DFT results

MnNiSi$_{4}$ (P4/mmm) was studied in MACE-MPA-0 (machine-learned potential), where its heat of formation equals -0.28 eV atom⁻¹.
HgPb$_{4}$S$_{5}$ (I4) was studied in HSE06, where its heat of formation equals -0.43 eV atom⁻¹.
Within PET-OMat-S (machine-learned potential), Cs$_{2}$RbS$_{2}$Se$_{2}$Ta (P2) is found to have a frequency of the highest optical mode at Γ in the computed cell of 425.0 cm-1 and an energy relative to the ordered Fmm2 structure of -2.442 meV per atom.
Within PBEsol, Ag$_{2}$Bi$_{3}$In (Amm2) is found to have a calculated VBM–CBM gap of 0.00 eV.
Within optB88-vdW, a 2D slab of MoReTe$_{4}$ is found to have a density of states N(E) averaged over approximately E$_{F}$ ± 0.2 eV of 0.462 states/eV per atom.
HfIn$_{4}$Sc (F$\bar{4}$3m) was studied in PBEsol (remark: doubtful: two programs disagree under PBEsol), where its n(589 nm) equals 3.757.
CoNi3Cu2 (P3m1) (+2.4% uniaxial strain along [11-20]) was studied in r²SCAN, where its magnetic moment per atom equals 0.61 μ_B/atom.
Within PBEsol, CoCu7 (Fm-3m) (remark: not the ground state) is found to have a lowest optical phonon frequency at Γ (imaginary shown as negative) of 126.0 cm-1.
LuSbO4 (P21/c) was studied in MACE-MPA-0 (machine-learned potential), where its volume equals 12.4 Å^3/atom.
Within LAK, BGa$_{2}$In$_{3}$Sb$_{6}$ (P3m1) (remark: doubtful: it includes the strain energy of another functional's geometry) is found to have a heat of formation of -0.04 eV atom⁻¹.
Within PBEsol, Ag$_{6}$Au$_{3}$In$_{2}$ (C2/m) is found to have a heat of formation of -0.11 eV atom⁻¹.
Bi$_{2}$Ca$_{4}$O (I4/mmm) (+3% isotropic strain within the (100) plane) was studied in HSE06, where its c lattice constant equals 17.05 Å, its density equals 5.065 g/cm^3, its average nearest-neighbor distance ⟨d$_{NN}$⟩ equals 2.769 Å, its shortest Ca–neighbor distance in the first coordination shell equals 2.338 Å, its maximum distance from Ca to its first-shell neighbors equals 2.794 Å and its ε$_{zz}$ (z normal to the (100) plane) equals -1.429 %. As measured, unstrained Bi2Ca4O (I4/mmm) has c = 16.505 Å.
H$_{4}$MnNP$_{3}$S$_{6}$ (R3) was studied in PBEsol, where its heat of formation equals -0.34 eV atom⁻¹.
Within PBEsol, InNi$_{2}$Pd (P4/mmm) is found to have a density of states N(E) averaged over approximately E$_{F}$ ± 0.2 eV of 1.015 states/eV per atom, a Fermi velocity averaged over the Fermi surface of 2.537 10⁵ m/s, a spin polarization near the Fermi level of -42.89 %, a G$_{H}$ of 64.13 GPa, a VRH-averaged elastic modulus E of 171.2 GPa and a second-order elastic constant C$_{11}$ of 231.4 GPa.
O$_{4}$Pb$_{3}$Zn (Amm2) was studied in PBEsol, where its heat of formation equals -0.98 eV atom⁻¹.
Within r²SCAN, Co2PtFe8 (C2/m) is found to have a heat of formation of -0.17 eV atom⁻¹.
BCdMg$_{2}$N$_{3}$ (P6$_{3}$/mmc) was studied in PET-OMAD-S (machine-learned potential), where its volume equals 13.6 Å^3/atom.
InNbO$_{8}$P$_{2}$ (C2/m) (at 3 GPa) was studied in r2SCAN+rVV10, where its volume equals 13.5 Å^3/atom.
C$_{2}$H$_{3}$AuClN (P2$_{1}$/m) (at 2 GPa) was studied in rev-vdW-DF2, where its calculated VBM–CBM gap equals 2.93 eV.
Co$_{4}$Ir$_{2}$MoTa (Cmmm) (+0.75% uniaxial deformation along [001]) was studied in r²SCAN, where its density of states N(E) averaged over approximately E$_{F}$ ± 0.2 eV equals 0.450 states/eV per atom, its spin polarization near the Fermi level equals -36.26 % and its largest single-site spin moment (m$_{max}$) equals 0.840 μB.
Li$_{7}$Pt (Fm$\bar{3}$m) (+2% isotropic strain within the (001) plane) was studied in r²SCAN, where its strain energy E$_{s}$ equals 0.793 meV per atom and its average of the two in-plane principal stresses (tension taken as positive) equals 0.304 GPa.
Within HISS, AlOZr$_{2}$ (P6$_{3}$/mmc) (constrained to the Ti$_{2}$AlO lattice) is found to have a density of states N(E) averaged over approximately E$_{F}$ ± 0.2 eV of 0.310 states/eV per atom.
Co$_{6}$PtRh (P$\bar{6}$m2) was studied in PBEsol, where its heat of formation equals -0.03 eV atom⁻¹.
Mo$_{2}$SSe$_{7}$W$_{2}$ (P3m1) was studied in r2SCAN+rVV10, where its a-axis lattice constant equals 3.290 Å, its c lattice constant equals 26.09 Å, its density equals 7.769 g/cm^3, its average nearest-neighbor distance ⟨d$_{NN}$⟩ equals 2.513 Å, its shortest S–neighbor distance in the first coordination shell equals 2.425 Å and its maximum distance from S to its first-shell neighbors equals 2.425 Å.